Computed values

Formula  Symmetry  System  Functional  Result  experiment
HfRh  Pm-3m  -  r2SCAN+rVV10  heat of formation -0.88 eV/atom  formation enthalpy -191.6 kJ/mol (experimental value quoted from Topor and Kleppa)
SrBiO2Cl  Cmcm  -  HSE  computed Eg^dir 4.65 eV  band gap 3.5 eV (powder)
ScV2Al20  Fd-3m  -  BEEF-vdW  atomic volume 16.2 Å³ per atom  volume 16.56 Å³/atom (diffraction)
LaIr2B2C  I4/mmm  (1 1 4) surface plane  r²SCAN  γ_surf 1.87 J/m^2  -
KAg2TaS4  I-42m  (0 0 1) surface plane  HSE06, with the vacuum from r2SCAN+rVV10  E_vac − E_VBM (HSE06) 6.53 eV; depth of the HSE06 conduction band edge below the vacuum level at the most stable surface 3.70 eV  -
lanthanum dihydride  P63mc  -  r2SCAN+rVV10  magnetic moment per atom 0.24 μ_B/atom  -
CaBe2Ge2-type YIr2Si2  -  -  GGA-PBEsol  magnetic moment per atom 0.00 μ_B/atom  -
cubic potassium hexafluorosilicate  Fm-3m  -  an estimate of Eu²⁺'s light (r2SCAN+U ΔSCF and a learned potential's force constants)  predicted full width at half maximum of Eu²⁺ emission at 300 K 164 meV  -
CsCl-type LaCd  -  -  GGA-PBE  heat of formation -0.33 eV/atom  -
strontium-intercalated graphite (SrC6)  -  (0001) surface plane  r2SCAN+rVV10  γ_surf 0.50 J/m^2  -
Ru2Ir2B  P63/mmc  -  r²SCAN  heat of formation -0.12 eV/atom  -
spinel zinc thioaluminate  -  -  r2SCAN+rVV10  magnetic moment per atom 0.00 μ_B/atom  -